Computed values

[PBEsol] geikielite (MgTiO3), uniaxial [1-100] strain of -3.6%, laterally clamped: calculated bandgap = 3.53 eV; vs experiment: unstrained MgTiO3 (R-3): band gap 3.7 eV (298 K)
[mBJ] GeSiN2O (Cc), lattice fixed to that of TiSiN2O: calculated bandgap = 4.46 eV
[PBEsol] BaSnF4 (Amm2), lattice fixed to that of BaGeF4: calculated bandgap = 2.87 eV
[mBEEF] Zr4AsO2S (P-6m2): calculated bandgap = 0.00 eV
[HSE06] SbAlF6 (R-3): calculated bandgap = 6.02 eV
[SOGGA11] K2RhO2F (P-3m1): calculated bandgap = 1.13 eV
[HSE06] Cd2HgZnS4 (R3m), uniaxial [1-100] strain of +3%, laterally clamped: calculated bandgap = 1.48 eV
[HSE06] RuSe2 (Pnnm): calculated bandgap = 1.59 eV; vs experiment: RuSe2 (pyrite, Pa-3): optical gap 1.0 eV (polycrystal)
[HSE06] AgAlS2 (P3m1): calculated bandgap = 2.87 eV; vs experiment: AgAlS2 (chalcopyrite, I-42d): band gap 3.13 eV
[PBEsol] MgCd3Hg2S6 (P3m1): calculated bandgap = 0.41 eV
[TPSS] ScNi6P4 (P-6m2): calculated bandgap = 0.00 eV
[revPBE0] SrTe (P63/mmc), under uniaxial strain of -1.2% in the [11-20] direction: calculated bandgap = 3.29 eV; vs experiment: unstrained SrTe (Fm-3m): smallest direct gap 3.6 eV (optical spectroscopy)
[HSE06] Mg4Zn2S3Se3 (P3m1): calculated bandgap = 3.20 eV
[r²SCAN+rVV10] Ru2AlSi (Fm-3m): calculated bandgap = 0.00 eV
[HISS+SOC] Pd2CuSn2 (P-3m1): calculated bandgap = 0.00 eV
[HSE06] FeNiP (P4/nmm) (remark: doubtful): calculated bandgap = 0.00 eV
[HSE06] WMo2Se2Te4 (P3m1), +1% equibiaxial strain in (0001): calculated bandgap = 0.75 eV
[sX-LDA] Al2ZrO5 (Cmcm), -1% equibiaxial strain in (001): calculated bandgap = 6.33 eV
[HSE06] CuAgGa2Se2Te2 (P1), on the lattice of CuAgAl2Se2Te2: calculated bandgap = 1.24 eV
[HSEsol+SOC] In3GaP4 (Pm): calculated bandgap = 1.32 eV; vs experiment: In0.75Ga0.25P (P63mc): band gap 1.6 eV (nanostructure, 10 K, photoluminescence assigned to band-to-band emission)
[HSE06] Mn2CoAl (F-43m), under +3% shear between [110] and [001]: calculated bandgap = 0.00 eV
[GAM] InAlB2Sb2P2 (Pmm2): calculated bandgap = 0.00 eV
[r2SCAN] SrMgO2 (P3121), lattice fixed to that of BaMgO2: calculated bandgap = 3.41 eV
[HISS] MgY2ScO (P4/mmm) (remark: doubtful: it relaxed to a cell whose proportions differ from the given one's by over 8%): calculated bandgap = 0.00 eV